Within revTPSS, rhombohedral GeSb₂S₄ (R3m) (remark: doubtful: the gap is so narrow that the bands may be crossed or inverted) is found to have a computed energy gap of 0.09 eV.
Within rev-vdW-DF2, orthorhombic europium bromide (EuBr₃) (Cmcm) is found to have a computed energy gap of 0.00 eV.
orthorhombic hafnium titanium platinum antimonide (HfTi₂Pt₄Sb₄) (Ama2) was studied in HSE06, where its computed energy gap equals 1.36 eV.
hexagonal Ti₄PbC₂Se (P6̄m2) (lattice fixed to that of Zr₄PbC₂Se) was studied in PBEsol, where its density of states N(E) averaged over approximately EF ± 0.2 eV equals 0.548 states/eV per atom.
Within PBEsol, tetragonal Ti₃Ga intermetallic (I4/mmm) is found to have a volume per atom of 15.8 Å³ per atom. As measured, Ti3Ga (P63/mmc) has a volume of 16.54 Å³/atom (diffraction).
chalcopyrite ZnSiAs2 (I-42d) was studied in HSE06, where its computed minimum vertical band gap equals 1.819 eV and its harmonic mean of the directional hole effective masses equals 0.210 m_0. Experimentally, it has a smallest direct gap of 2.13 eV (300 K, A transition, electroreflectance).
monoclinic gallium aluminum nitride (GaAlN₂) (Cm) was studied in HSE06@PBE, where its computed energy gap equals 4.27 eV.
Within PBEsol, La3Cu4Sn4 (I-43m) is found to have a density of states N(E) averaged over approximately EF ± 0.4 eV of 0.621 states/eV per atom.
Within r2SCAN, scheelite SrWO₄ (uniaxial [110] strain of +3%) is found to have a strain energy of 3.746 meV/atom and an axial stress under uniaxial loading (tensile positive) of 2.720 GPa.
monoclinic Sn₂Pb₂SeTe₃ (C2/m) was studied in PBE0, where its computed energy gap equals 0.70 eV.
monoclinic InGaPAs (Cm) was studied in MACE-MPA-0 (machine-learned potential), where its volume per atom equals 25.2 Å³ per atom.
Within r2SCAN, TiBrI2 (Ama2) is found to have a density of states N(E) averaged over approximately EF ± 0.2 eV of 0.587 states/eV per atom, an electron spin polarization in an energy window around EF of 99.76 % and a highest spin moment of any atom of 0.911 μ_B.
Within rev-vdW-DF2, trigonal WSn₂S₄Se₂ (P3m1) (lattice fixed to that of WV₂S₄Se₂) is found to have a computed energy gap of 0.00 eV.
hexagonal hafnium zirconium chromium nitride (Hf₂ZrCr₃N₆) (P6̄2m) was studied in HSE06, where its computed energy gap equals 0.00 eV.
Within PBEsol, hexagonal LiO (P63/mmc) is found to have a harmonic mean of the directional hole effective masses of 2.781 m_0 and a median optical transition energy of 9.274 eV.
Within HSE12s, MnP-type ZrTe is found to have a density of states N(E) averaged over approximately EF ± 0.2 eV of 0.312 states/eV per atom.
Within r2SCAN, tetragonal LaIr₂In₂ intermetallic (I4/mmm) is found to have a second-order elastic constant C33 of 167.8 GPa, a Poisson's ratio (Hill) of 0.419, a longitudinal wave speed cL in a polycrystal of 3.482 km/s, a vt (polycrystal) of 1.298 km/s and a θD from elastic constants of 156.1 K.
triclinic BeCu₂SiTeSe₃ (P1) (P1 configuration, 50% heteroatomic pairs) was studied in PBEsol, where its volume per atom equals 20.9 Å³ per atom.
Within r2SCAN, monoclinic C₈H₂Cl₄O₄ (C2/m) (4.5 GPa) (remark: doubtful) is found to have a CBM effective mass of 1.99 m_0.
Within LDA, orthorhombic Ti₂CuAl intermetallic (Pmmm) (remark: doubtful: it includes the strain energy of another functional's geometry) is found to have a heat of formation of -0.24 eV per atom.
Within PBEsol, tetragonal Eu₂STe (P4/mmm) (uniaxial strain ∥ [100]: +3%, transverse dimensions constant) is found to have an average vF of 0.521 10⁵ m/s, an electron spin polarization in an energy window around EF of 95.49 %, a highest spin moment of any atom of 6.593 μ_B, a strain energy of 6.025 meV/atom and an axial stress under uniaxial loading (tensile positive) of 2.488 GPa.
Within r2SCAN, trigonal ScPbIO₆ (P312) is found to have a bulk modulus B of 96 GPa.
trigonal barium magnesium rhodium oxide (Ba₃MgRh₂O₈) (P3̄m1) was studied in MACE-MPA-0 (machine-learned potential), where its volume per atom equals 16.1 Å³ per atom.
Within HSE12, tetragonal Li₂MgGeTe₄ (I4̄) is found to have a computed energy gap of 2.23 eV.
Within PBEsol, monoclinic barium aluminum zirconium oxide (BaAl₂ZrO₆) (P2₁/c) is found to have a computed energy gap of 3.98 eV.
monoclinic P₄S₉ (P2₁/c) (uniaxial [100] strain of -2%) was studied in LDA, where its computed minimum vertical band gap equals 2.366 eV.
trigonal SrRhO₆Br (P312) was studied in HSE06, where its volume per atom equals 13.2 Å³ per atom.
sphalerite ZnSe (+2.4% shear deformation between [110] and [001]) was studied in WC, where its strain energy equals 1.274 meV/atom and its shear stress component equals 0.790 GPa.
Within LDA, monoclinic Au₈InSn₂ intermetallic (C2/m) is found to have a density of states N(E) averaged over approximately EF ± 0.4 eV of 0.327 states/eV per atom.
hexagonal scandium germanide (Sc₅Ge₃) (P6₃/mcm) was studied in r2SCAN, where its volume per atom equals 20.2 Å³ per atom.
tetragonal sodium lithium molybdenum oxide (NaLi₂MoO₄) (I4̄2m) was studied in r2SCAN, where its heat of formation equals -2.16 eV per atom.
tetragonal lithium sodium aluminum selenide (LiNaAl₂Se₄) (I4̄2m) was studied in PBEsol, where its CBM effective mass equals 0.22 m_0.